First-principles data

- Cd3Zn2SeTe4 (Imm2, #44): PET-MAD-S 1.6 (machine-learned potential) (remark: without LO-TO splitting) top optical phonon 196 cm⁻¹
- Ag2SnTe3 (Cmc2_1, #36): PBEsol (remark: without LO-TO splitting) top optical phonon 188 cm⁻¹
- FeRhNi2 (I4/mmm, #139): r²SCAN (remark: without LO-TO splitting) top optical phonon 267 cm⁻¹
- Ni5As (C2/m, #12): PBEsol (remark: without LO-TO splitting) top optical phonon 317 cm⁻¹
- Pt2B (Fddd, #70): PBEsol (remark: without LO-TO splitting) top optical phonon 551 cm⁻¹
- BiTeS (C2/m, #12): PBEsol (remark: without LO-TO splitting) top optical phonon 182 cm⁻¹
- RhPt2Zn3 (P4/mmm, #123): PET-OMat-S (machine-learned potential) (remark: without LO-TO splitting) top optical phonon 213 cm⁻¹
- Y2GaSi2 (Immm): PET-OMAD-S (machine-learned potential) (remark: without LO-TO splitting) top optical phonon 390 cm⁻¹
- ZrCu2Si2 (I4/mmm, #139): PBEsol (remark: without LO-TO splitting) top optical phonon 532 cm⁻¹
- Ta8V (I4/mmm, #139): PET-OMat-S (machine-learned potential) (remark: without LO-TO splitting) top optical phonon 188 cm⁻¹
- WMo4Si3 (I4/mcm, #140): PET-OMat-S (machine-learned potential) (remark: without LO-TO splitting) top optical phonon 454 cm⁻¹
- LaIrCoO6 (P312, #149): CHGNet 0.3.0 (machine-learned potential) (remark: without LO-TO splitting) top optical phonon 541 cm⁻¹
- MgScRhPd (F-43m, #216): PBEsol (remark: without LO-TO splitting) top optical phonon 294 cm⁻¹
- Sc2WBiO8 (Cmmm, #65): MACE-MPA-0 (machine-learned potential) (remark: without LO-TO splitting) top optical phonon 759 cm⁻¹
- Rb2TcCl2Br4 (I4/mmm, #139): SevenNet-l3i5 (machine-learned potential) (remark: without LO-TO splitting) top optical phonon 328 cm⁻¹
- LaZn3Si (I4mm, #107): MACE-MPA-0 (machine-learned potential) (remark: without LO-TO splitting) top optical phonon 303 cm⁻¹
- MgGeO3 (P21/m): MACE-MPA-0+D3(BJ) (machine-learned potential) (remark: without LO-TO splitting) top optical phonon 813 cm⁻¹ [measured: MgGeO3 (R-3): highest zone-centre phonon 722 cm⁻¹ (powder, Raman and infrared spectroscopy)]
- Nb3Ir4Zn (P4/mmm, #123): PBEsol (remark: without LO-TO splitting) top optical phonon 236 cm⁻¹
- Pd5Au (C2/m): EAM (force field) (remark: without LO-TO splitting) top optical phonon 200 cm⁻¹
- Y3Au2Ag3 (P-62m, #189): PBEsol (remark: without LO-TO splitting) top optical phonon 169 cm⁻¹
- MgAg2TeSe4 (Imma): PET-OMat-S (machine-learned potential) (remark: without LO-TO splitting) top optical phonon 221 cm⁻¹
- MoCoNi (P3m1): EAM (force field) (remark: without LO-TO splitting) top optical phonon 244 cm⁻¹
- MgScCu2 (P6_3/mmc, #194): PET-OMat-S (machine-learned potential) (remark: without LO-TO splitting) top optical phonon 295 cm⁻¹
- ZrAg2In (Fm-3m, #225): PBEsol (remark: without LO-TO splitting) top optical phonon 160 cm⁻¹